LAK gives CoNi4Si10 (I4/m, no. 87) (under biaxial strain of -1% in the (001) plane) a DOS within ~0.4 eV of EF of 0.174 states/eV per atom.
MACE-MPA-0 (machine-learned potential) gives Sc2Ga2AlN5 (R3m, no. 160) a shear modulus (VRH average) of 121.3 GPa, an E_Hill of 305.8 GPa, an elastic tensor component C11 of 412.9 GPa, an elastic tensor component C12 of 134.1 GPa, an elastic tensor component C13 of 91.51 GPa and an elastic tensor component C33 of 452.8 GPa.
optB88-vdW predicts that MgLa2P2Te (P-6m2, no. 187) has a cell volume per atom of 35 A^3/atom.
PBE+D3(BJ) predicts that In3GaSe4 (P3m1) (+1.5% uniaxial strain along [1-100]) has a strain energy of 1.108 meV/atom and a uniaxial tensile stress (negative in compression) of 0.870 GPa.
PBE predicts that Pb2HgSe3 (P-3m1, no. 164) has a theoretical density of 8.397 g/cm3, a ⟨dNN⟩ of 3.017 Å, a lattice parameter a of 4.320 Å, a c lattice constant of 10.42 Å and a ⟨d⟩ from the Hg site to its 6 NNs of 2.947 Å.
PBEsol predicts that YAlO3 (R-3c) (+3.38% shear strain between [0001] and [1-100]) has a strain energy of 4.176 meV/atom and a stress in shear of 3.951 GPa.
PBEsol predicts that tetragonal chalcocite (copper(I) sulfide) (uniaxially strained by +1% along [110]) (remark: without LO-TO splitting) has a highest phonon wavenumber at q = 0 (without LO–TO splitting) of 339 cm^-1.
r2SCAN predicts that Na2ZnO2 (Ibam) (remark: doubtful) has a hole effective mass (harmonic mean over directions) of 1.634 m_e.
In the lab, Ta2O5 (Amm2) shows a band gap of 4.0 eV (powder, diffuse reflectance). HSEsol predicts that tantala (Cmmm, no. 65) (relaxed from Cmmm) has a calculated minimum direct band gap of 4.064 eV.
As measured, MoN (phase not stated) has a formation enthalpy of -70 kJ/mol. PBE predicts that NiAs-type MoN (P63/mmc) has a heat of formation of -0.1 eV/atom.
PBEsol predicts that Al2PSb (R3m) (at 4 GPa) (remark: without LO-TO splitting) has a highest phonon wavenumber at q = 0 (without LO–TO splitting) of 442 cm^-1.
In experiments on unstrained CaF2 (Fm-3m), the volume is 13.59 Å³/atom (diffraction). PET-MAD-S 1.6+D3(BJ) (machine-learned potential) predicts that alpha-calcium fluoride (under biaxial strain of +1% in the (001) plane) has a cell volume per atom of 14 A^3/atom.